spinel Co3O4 | revPBE | bulk modulus B 192 GPa; vs expt.: bulk modulus = 190 GPa
beta-Ga2O3 (space group C2/m) | PET-OMAD, Reuss's bound at 300 K, on a structure that the potential relaxed and DFT didn't | bulk modulus B 158 GPa; vs expt.: bulk modulus = 182.6 GPa (single crystal, resonant ultrasound spectroscopy)
rhombohedral Bi | GGA-PBE | bulk modulus B 29 GPa; vs expt.: bulk modulus = 30.8 GPa (295 K, measured on polycrystal)
cubic BaSnO3 | r2SCAN0 | bulk modulus B 175 GPa; vs expt.: bulk modulus = 145.8 GPa (polycrystal, 95% dense, ultrasonic pulse-echo)
fluorite CdF2 | MS2 | bulk modulus B 109 GPa; vs expt.: bulk modulus = 106 GPa
fluorite-type AuGa2 | rev-vdW-DF2 | bulk modulus B 70 GPa
titanite-type CaSi2O5 (space group C2/c) | rVV10 | bulk modulus B 164 GPa; vs expt.: bulk modulus = 178.2 GPa (titanite structure, A2/a, isothermal, high-pressure phase, K' fixed at 4, high-pressure X-ray diffraction)
perovskite NaMnF3 | r2SCAN+rVV10 | bulk modulus B 70 GPa
delta-NbN | revTPSS | bulk modulus B 324 GPa; vs expt.: bulk modulus = 348 GPa
ZrSiS (space group P4/nmm) | vdW-DF2 | bulk modulus B 103 GPa; vs expt.: bulk modulus = 141 GPa (tetragonal PbFCl-type, high-pressure synchrotron XRD)
PbCrO4 (space group P21/c) | vdW-DF2 | bulk modulus B 43 GPa; vs expt.: bulk modulus = 57 GPa (powder, 295 K, X-ray diffraction in a diamond cell)
cubic Laves phase HfV2 | r2SCANh | bulk modulus B 123 GPa; vs expt.: bulk modulus = 117 GPa (sound velocity)